Calculated properties

CoFe8 (110) surface (I4/mmm) by r²SCAN -> electron work function 4.9 eV
Mn4Zr2P3 (P-62m) by r²SCAN -> max. atomic moment 2.72 μ_B, magnetisation μ0M 0.00 T, abs(P(EF)) 0.00 %, magnetic energy difference ΔE = E_other − EFM (lowest-energy other order) -41 meV per magnetic atom
V3Fe2CuO12 (P-1) by r2SCAN+U -> formation energy -1.9 eV per atom
Pd2Ti3 (P4/mmm) by r²SCAN -> calculated density 7.49 g/cm^3, E_hull (compound itself excluded from the hull) 57 meV atom⁻¹, atomization energy per atom 4.89 eV per atom, density of states at the Fermi energy 0.90 per eV per atom
ordered GaSb0.125As0.875 (F-43m) by r2SCAN+rVV10, at 300 K with vibrations -> V(300 K) from r2SCAN with phonon contributions 23.39 Å³ per atom
ordered Sr0.5Ca0.5O2 (C2/m) by HSE06 -> computed bandgap energy 4.9 eV
K2In7 (P-3m1) by r²SCAN -> mean atomic volume 30 Å³ per atom
BiZr5 (0001) surface (R32) by r²SCAN -> surface energy σ 1.4 J m-2
AgBr2Cl (Cm) by r²SCAN -> calculated density 4.52 g/cm^3, atomization energy per atom 2.01 eV per atom
low-temperature V3O5 by r2SCAN+U -> G-modulus 94 GPa, Young's modulus E 245 GPa
V2IrB2 (Pnnm) by r²SCAN -> formation energy -0.8 eV per atom
ordered Mg0.2Hg0.8Te (I-4m2) by r2SCAN+rVV10 -> G-modulus 13 GPa, Young's modulus E 36 GPa
VNaK2OF5 (I4mm) by derived from the RPA on the spins' coupling (on r2SCAN+U's orbitals) (remark: too small to rank the orders) -> EFM − E_AFM for the lowest antiparallel configuration (RPA) 0.1 meV per magnetic atom
InSc (P4/mmm) by r²SCAN -> max. atomic moment 0.40 μ_B, magnetisation μ0M 0.00 T, abs(P(EF)) 0.00 %, magnetic energy difference ΔE = E_other − EFM (lowest-energy other order) -49 meV per magnetic atom
monoclinic YK3F6 by r²SCAN -> net magnetization 0.0 μB/atom
GaZnMn6N2 (Fm-3m) by r²SCAN (remark: the magnetic order is undecided) -> net magnetization 0.0 μB/atom
Cr3GeC (Cmcm), j: 0.45, double counting: fixed, bands: r2scan, kelvin: 600 by r2SCAN+DMFT at 600 K with J = 0.45 eV and a fixed double counting -> magnetic-ion PDOS normalized to the total DOS at the poorer DMFT gap edge (0 when the gap is absent or determined by a wide band) 0.00 %
IrMg3O6 (R3) by r²SCAN (remark: the magnetic order is undecided) -> max. atomic moment 1.14 μ_B, magnetisation μ0M 0.00 T
VTiO3 (R-3) by r²SCAN -> calculated density 4.74 g/cm^3, E_hull (compound itself excluded from the hull) -29 meV atom⁻¹, atomization energy per atom 6.56 eV per atom
Sr5CaO6 (C2/m) by AFQMC on cohesion (against r2SCAN) -> cohesive energy correction ΔE_coh from AFQMC -0.08 eV per atom
SnPdCe (Pnma) by r²SCAN -> formation energy -0.9 eV per atom
GaMnF5 (C2/c) by r2SCAN+U -> formation energy -2.9 eV per atom
GdCsS4 (P4/nbm) by HSE06 -> formation energy -1.3 eV per atom
LaGaO3 (Pm-3m) by r²SCAN -> mean atomic volume 12 Å³ per atom; vs experiment: LaGaO3 (Pnma): volume = 11.78 Å³/atom (diffraction)